First-principles data

Crystal & Space group & Case & Functional & Polycrystalline longitudinal sound velocity [km s⁻¹] & Polycrystalline shear wave velocity [km s⁻¹] & θ$_{D}$^el [K] & experiment \\
\hline
tetragonal GaMnCo$_{2}$ & P4/mmm & started as P4/mmm (form 1) & PBEsol & 6.157 & 3.264 & 484.6 & GaMnCo2 (L21 full Heusler, Fm-3m): Debye temperature 360 K (single crystal, calorimetric, specific heat) \\
cubic Cd$_{6}$Mo & Fm$\bar{3}$m & - & vdW-DF-cx & 3.986 & 2.132 & 256.9 & - \\
MgCuAgI4 & Ama2 & - & GFN1-xTB (tight binding) & 2.365 & 1.286 & 130.8 & - \\
MnAu5 & Cmmm & - & PBEsol & 3.424 & 1.327 & 175.7 & - \\